Simulation summary

| Formula | Symmetry | System | Method | Remark | Result | expt. |
|---|---|---|---|---|---|---|
| MgCd3Zn2Se6 | P3m1, trigonal | - | PBEsol | - | electron effective mass 0.09 m₀ | - |
| CsRbLi2Hg2Te4 | Cmm2, orthorhombic | - | r²SCAN | - | theoretical min. direct gap 1.987 eV | - |
| SrNiZnGa | R3m, rhombohedral | - | PBEsol | - | lowest optical phonon frequency at Γ (imaginary shown as negative) 73.03 1/cm | - |
| Ba4SiGeS4Se4 | Pm | -1.5% uniaxial strain along [010] | MACE-MPA-0 (machine-learned potential) | - | total energy per atom referenced to zero strain 0.976 meV atom⁻¹; uniaxial normal stress (compression negative) -0.693 GPa | - |
| Cu2Al3 | P-3m1, trigonal | - | r²SCAN | - | V/N 14.5 Å3/atom | - |
| ScBiO4 | P2/c, monoclinic | - | MACE-MPA-0 (machine-learned potential) | - | Debye temperature (elastic) 426.4 K | - |
| CsYCdCl6 | P312, trigonal | - | vdW-DF3-opt2 | - | formation energy -2.03 eV atom⁻¹ | - |
| BaCu2GeS3Se | P1, triclinic | - | PBEsol | without LO-TO splitting | top zone-centre optical mode 380 1/cm | - |
| stannite-type Cu2HgGeS4 | - | -2.25% [110] uniaxial strain, lateral dimensions fixed | r²SCAN | - | total energy per atom referenced to zero strain 4.164 meV atom⁻¹; uniaxial normal stress (compression negative) -3.014 GPa | - |
| Zr3N4 | Pnma | - | PBEsol | without LO-TO splitting | top zone-centre optical mode 774 1/cm | - |
| MoBr3 | R-3c, rhombohedral | - | PBEsol+SOC | not the ground state; doubtful: a missing or small moment may come from starting with too little spin, or none | largest atomic spin magnetic moment 0.298 μ_B; largest magnitude of the atomic orbital moment μL 0.008 μ_B | - |
| SiO2 | P21/c, monoclinic | - | r2SCAN+rVV10 | - | theoretical electronic band gap 6.37 eV | SiO2 (amorphous, fused silica): band gap 9.0 eV (298 K) |
| YInS3 | Cmc21, orthorhombic | cell parameters taken from ScInS3 | PET-OMat-S+D3(BJ) (machine-learned potential) | - | lowest optical phonon frequency at Γ (imaginary shown as negative) 27.34 1/cm | - |
| NiAs-type SnCu | P63/mmc | - | rev-vdW-DF2 | - | V/N 19.0 Å3/atom | volume 19.33 Å³/atom (diffraction) |
| Cs2SI4Br2 | I4/mmm, tetragonal | - | PBEsol | - | formation energy -0.92 eV atom⁻¹ | - |
| HfTe3 | P21/m, monoclinic | - | LDA | - | density of states within about 0.4 eV of the Fermi energy 0.338 states/eV per atom | - |
| NaCu3O2 | P-3m1, trigonal | - | LAK | - | theoretical electronic band gap 1.40 eV | - |
| Ca4Cu2SbAsBi2 | Cm, monoclinic | - | r²SCAN | without LO-TO splitting | top zone-centre optical mode 241 1/cm | - |
| NaIrSe2 | R-3m | - | HISS+SOC | - | V/N 20.4 Å3/atom | - |
| CaLu3 | P-6m2, hexagonal | - | r²SCAN | doubtful | resistivity ρ at 300 K 134.4 uOhm cm | - |
| InPO4 | I41/amd, tetragonal | - | HSE06 | - | theoretical electronic band gap 5.14 eV | InPO4 (orthorhombic, Cmcm): band gap 4.5 eV |
| K2ZnSiTe4 | I-42m | - | r²SCAN | - | electron effective mass 0.35 m₀ | - |
| CuGa2AsS2 | I-4m2, tetragonal | - | PET-MAD-S 1.6 (machine-learned potential) | without LO-TO splitting | top zone-centre optical mode 334 1/cm | - |
| BaTa2O6 | P-31m | - | LDA | - | theoretical electronic band gap 4.30 eV | BaTa2O6 (orthorhombic): band gap 4.1 eV |